Simulation summary

BaIn2Bi2 in P63/mmc was studied in r²SCAN, where its calculated VBM–CBM gap equals 0.00 eV.
Pb2Mg5Se7 in C2/m was studied in r2SCAN+rVV10, where its calculated VBM–CBM gap equals 2.14 eV.
Ba3Ge7S17 in P1 was studied in HSEsol, where its calculated VBM–CBM gap equals 2.72 eV.
Within HSE06, Cs2AgAuCl6 in P4/mbm is found to have a calculated VBM–CBM gap of 1.57 eV.
Within r2SCAN+rVV10, Tl2Cd2Te3 in Imm2 is found to have a calculated VBM–CBM gap of 0.96 eV.
MnF3 in C222_1 was studied in r2SCAN+U, where its calculated VBM–CBM gap equals 0.60 eV.
KLuTiO4 in P4/nmm was studied in HSE06, where its calculated VBM–CBM gap equals 3.54 eV.
Ba2CaF6 in P-62m was studied in DD-r2SCANH with spin-orbit coupling, where its calculated VBM–CBM gap equals 10.85 eV.
Rb3P in Fm-3m was studied in HSE06, where its calculated VBM–CBM gap equals 1.23 eV.
Li2OH3F3 in Cmc2_1 was studied in PBE, where its calculated VBM–CBM gap equals 6.84 eV.
Cs2BeMn2Te4 in P42/mcm was studied in HSE06, where its calculated VBM–CBM gap equals 2.74 eV.
CsAuSe3 in C2/c was studied in PBE, where its calculated VBM–CBM gap equals 1.20 eV.
α-LiPrW2O8 was studied in HSE06 (remark: 4f levels left out), where its calculated VBM–CBM gap equals 5.12 eV.
Within HSE06, FeAl2O4 in I4_1/amd is found to have a calculated VBM–CBM gap of 3.53 eV.
KAg2SbS4 in I-42m was studied in HSEsol, where its calculated VBM–CBM gap equals 1.50 eV.
Sr in Fm-3m (no spin) was studied in HSE06, where its calculated VBM–CBM gap equals 0.00 eV. In experiments on Sr (Fm-3m), the band gap is 0 eV (a metal, no gap).
Within HSE06+D3, CaGeOTeS in P2_12_12_1 is found to have a calculated VBM–CBM gap of 2.92 eV.
Y7Ni2B4C7 in I4/mmm was studied in r²SCAN, where its calculated VBM–CBM gap equals 0.00 eV.
MgGa2SiN4 in Pmn2_1 was studied in PBE, where its calculated VBM–CBM gap equals 2.88 eV.
Within HSE06, RbFe2Cl2F5 in P2_1/m is found to have a calculated VBM–CBM gap of 4.01 eV.
CaMoN2 in P6_3/mmc was studied in r²SCAN, where its calculated VBM–CBM gap equals 0.15 eV.
Within r2SCAN+rVV10, KNaMn2O4 in P2_1/m is found to have a calculated VBM–CBM gap of 1.86 eV.
RbRaBr3 in Pnma was studied in HSE06, where its calculated VBM–CBM gap equals 5.27 eV.
KNa2Zn3Sb3 in P-6m2 was studied in DD-r2SCANH with spin-orbit coupling, where its calculated VBM–CBM gap equals 1.30 eV.
Within HSE06, ikunolite (Bi4S3) in R-3m is found to have a calculated VBM–CBM gap of 0.00 eV.
Within HSE06, Tl2BaPbTe4 in I-42m is found to have a calculated VBM–CBM gap of 0.00 eV.
BaSrZr2O6 in Cmcm was studied in r²SCAN, where its calculated VBM–CBM gap equals 3.96 eV.
Within HSE06, Rb5I4Br in P-6m2 is found to have a calculated VBM–CBM gap of 4.79 eV.
Within r2SCAN+U, Tl3MnCl5 in P63/mcm is found to have a calculated VBM–CBM gap of 2.83 eV.
Within GW (G₀W₀@r2SCAN), Al2SiCN2 in Cmc21 is found to have a calculated VBM–CBM gap of 5.02 eV.
Within HSE06, Cs2GeSe4 in C2/m is found to have a calculated VBM–CBM gap of 2.63 eV.
cubic PbHfO3 was studied in HSE06 with spin-orbit coupling, where its calculated VBM–CBM gap equals 3.12 eV. In the lab, PbHfO3 (perovskite, Pbam) shows a band gap of 3.4 eV (optical measurement).